* CsCl-type CsH (space group Pm-3m, no. 221), shear strain of +2.25% between the [110] and [001] directions: revPBE calculated energy gap 2.78 eV; vs measured: CsH (Fm-3m): band gap 4.4 eV (at zero pressure)
* KLaSiS4 (space group P21/m), -1.2% biaxial strain in the (001) plane: GGA-PBEsol calculated energy gap 2.37 eV
* ordered MoS$_{0.5}$Se$_{1.5}$ (space group Pmn2$_{1}$, no. 31), -2.4% equibiaxial strain in (001), other strain components zero: rev-vdW-DF2 calculated energy gap 0.85 eV
* BiSbSe2I2 (space group P21/m): GW (G0W0@PBE) calculated energy gap 1.85 eV
* TaRuIrCo (space group Pmmm, no. 47), uniaxial strain ∥ [100]: +1.6%: MS2 calculated energy gap 0.00 eV
* BN (space group P6$_{3}$/mmc, no. 194), (0001) plane strained biaxially by +2.4%: GW (G0W0@PBEsol) calculated energy gap 4.97 eV; vs measured: unstrained BN (h-BN, P63/mmc): band gap 6.1 eV
* SiP$_{2}$O$_{7}$ (space group P6$_{3}$/m, no. 176), +3% equibiaxial strain in (0001), other strain components zero: HSE06@PBE calculated energy gap 7.72 eV
* MoSSe (space group Cm, no. 8), -3.6% equibiaxial strain in (100), other strain components zero: LAK calculated energy gap 0.98 eV; vs measured: MoSSe (Janus 1H monolayer, P3m1): optical gap 1.75 eV (monolayer, 77 K, photoluminescence)
* GeSb$_{2}$Te$_{4}$ (space group R3m, no. 160), (0001) plane strained biaxially by +3%: HSE (remark: doubtful: the step to a band edge, which was taken from another method's bands, may not hold here) calculated energy gap 0.35 eV
* alpha-Si$_{3}$N$_{4}$: HSE06@PBE calculated energy gap 6.13 eV; vs measured: optical gap 5.6 eV (powder, diffuse reflectance edge)
* VMoCo2Si2 (space group Pmn21), -0.75% biaxial strain in the (001) plane: GGA-PBEsol calculated energy gap 0.00 eV
* PbI$_{2}$, atomically thin sheet: HSE06@PBE calculated energy gap 3.19 eV
* ordered Al$_{0.75}$In$_{0.25}$N (space group P6$_{3}$mc, no. 186): HSE06@PBE calculated energy gap 3.90 eV
* ZrGeSi (space group C2/c, no. 15), in the TiGeSi lattice: GGA-PBEsol calculated energy gap 0.00 eV
* LaFeSc$_{2}$O$_{6}$ (space group I-42m, no. 121): r²SCAN (remark: not the ground state) calculated energy gap 0.89 eV
* SnS$_{2}$, atomically thin sheet: HSEsol calculated energy gap 2.32 eV